| formula | space group | system | experimental value | functional | magnetic moment per atom [μB/atom] |
|---|---|---|---|---|---|
| CdCl2-type CoCl₂ | R-3m | free-standing 2D crystal, 3-layer slab | - | rev-vdW-DF2 | 1.00 |
| Mn₂B(100) surface | I4/mcm | 10.0 Å slab | - | r²SCAN | 1.33 |
| La₃FeAu(010) surface | C2/m | 7.7 Å slab | - | PBEsol | 0.00 |
| NiCu₃(11-20) surface | P-6m2 | 6.2 Å slab | - | PBEsol | 0.06 |
| UIrAl(10-10) surface | P-62m | 11.8 Å slab | - | r²SCAN | 0.76 |
| VTe₅ | Cmcm | free-standing 2D crystal, 2-layer slab | - | rVV10 | 0.16 |
| MnFeNiGa | F-43m | - | saturation moment per atom 0.8625 μB (5 K, SQUID magnetometry) | r²SCAN | 1.03 |
| Ti₄In | - | (010) thin film, film thickness ca. 8 Å, Miller indices {001} in the underlying tetragonal lattice, Al substitution at the outermost In positions | - | PBEsol | 0.26 |